Formula & Symmetry & Case & experimental value & Method & Remark & Result \\
\hline
face-centered cubic palladium & - & - & - & SCAN & - & DOS within ~0.2 eV of E_F 2.032 states/eV per atom; ⟨v_F⟩ 2.971 10⁵ m/s \\
trigonal Al3SbAs2 & No. 156 & (0001) in-plane biaxial strain of -1.5% & - & GLLB-SC & - & calculated VBM–CBM gap 1.32 eV \\
Nb2AsP & Imm2 & -1.5% biaxial strain in the (001) plane & - & DFT-PBEsol & - & calculated VBM–CBM gap 0.00 eV \\
HfSSe & C2/m & +2.25% shear strain between [010] and [001] & - & optB88-vdW & without LO-TO splitting & highest phonon wavenumber at q = 0 (without LO–TO splitting) 307 1/cm \\
tetragonal Cs2K3LiO2Te & No. 115 & - & - & DFT-PBEsol & - & formation energy per atom -1.14 eV atom⁻¹ \\
γ′-AlNi3 & - & - & ordered moment = 0.075 μB (cubic Cu3Au type (L1_2), for Ni, magnetisation) & DFT-PBE & - & DOS within ~0.2 eV of E_F 0.869 states/eV per atom; ⟨v_F⟩ 2.416 10⁵ m/s; spin polarisation near the Fermi level -38.71 %; largest atomic spin magnetic moment 0.246 Bohr magnetons \\
rutile molybdenum dioxide & No. 136 & - & formation enthalpy = -130 kcal/mol (tetragonal, TiO2 type, 298 K) & SCAN & doubtful: it includes the strain energy of another functional's geometry & formation energy per atom -2.08 eV atom⁻¹ \\
cubic strontium vanadium oxide SrVO3 & No. 221 & in the unit cell of SrMoO3 & - & DFT-PBE & - & DOS within ~0.2 eV of E_F 0.405 states/eV per atom; spin polarisation near the Fermi level 25.35 %; largest atomic spin magnetic moment 0.376 Bohr magnetons \\
trigonal SnSi5C4Ge2 & No. 156 & - & - & optB86b-vdW & - & formation energy per atom 0.36 eV atom⁻¹ \\
Hf2CuZnSi4 & P-4m2 & - & - & PET-OMAD-S (machine-learned potential) & - & formation energy per atom -0.52 eV atom⁻¹ \\
trigonal GeSSe & No. 156 & - & - & PET-OMAD-S+D3(BJ) (machine-learned potential) & - & B_0 48 GPa \\
sphalerite zinc selenide & - & (001)-plane biaxial strain: +3%, cell clamped out of plane & - & MACE-MPA-0 (machine-learned potential) & - & elastic strain energy 15.33 meV atom⁻¹; mean in-plane normal stress in the tension-positive convention 3.205 GPa \\
tetragonal intermetallic CaCo4Ga8 & No. 139 & - & - & DFT-PBE & - & calculated gap between occupied and unoccupied bands at the sampled k-points (may overestimate the band gap, reported as 0 below 0.1 eV) 0.00 eV \\
beta-tin telluride & - & - & longitudinal speed of sound = 3005 m/s, transverse speed of sound = 1750 m/s (ultrasonic pulse echo), Debye temperature = 175 K (cubic NaCl, calorimetric, 3-D Debye fit to heat capacity, 50 K to room temperature) & PET-OMat-S (machine-learned potential) & - & aggregate compressional wave velocity V_P 3.321 km/s; transverse elastic wave velocity in the polycrystal 1.840 km/s; Θ_D (elastic) 190.6 K \\
tetragonal perovskite lead titanate & - & - & volume = 12.63 Å³/atom (diffraction) & DFT-PBE & - & volume 14.1 Å³/atom \\
AlPN2 & - & 2D form, +0.8% in-plane biaxial strain & - & PBE+D4 & doubtful & hole conductivity effective mass (directional harmonic mean) 1.594 mₑ \\
tetragonal magnesium tin zinc oxide MgSnZn2O4 & No. 111 & uniaxial strain ε = -0.8% along [001] & - & PBE+D3 & doubtful & hole conductivity effective mass (directional harmonic mean) 1.695 mₑ \\
B4 magnesium sulfide & - & - & - & PBE0 & - & calculated VBM–CBM gap 5.15 eV \\
rhombohedral PbSiAs2 & No. 160 & - & - & r2SCAN+D3(BJ) & - & lattice constant a 3.887 Å; c-axis lattice parameter 26.49 Å; crystallographic density D_x 5.535 g/cc; average nearest-neighbor distance ⟨d_NN⟩ 2.442 Å; d_min(As–first shell) 2.299 Å; distance from As to its farthest first-shell neighbor 2.459 Å \\
MnCo2Ga & Fm-3m & on the lattice of MnCo2Sb & - & PET-OMat-S (machine-learned potential) & - & B_0 72 GPa \\
tetragonal intermetallic ScCu2 & No. 139 & - & - & DFT-PBE & - & volume 15.3 Å³/atom \\
AlB2-type HfB2 & P6/mmm & +1.5% uniaxial strain along [0001] & unstrained HfB2 (P6/mmm): volume = 9.90 Å³/atom (diffraction) & DFT-PBE & - & volume 10.1 Å³/atom \\
tetragonal Pb3Cd3S2Se4 & No. 99 & (110) in-plane biaxial strain of -0.8% & - & DFT-PBE & - & volume 25.8 Å³/atom \\
SnSeTe & - & 2D form, in the unit cell of WSeTe & - & DFT-PBEsol & - & calculated VBM–CBM gap 0.00 eV \\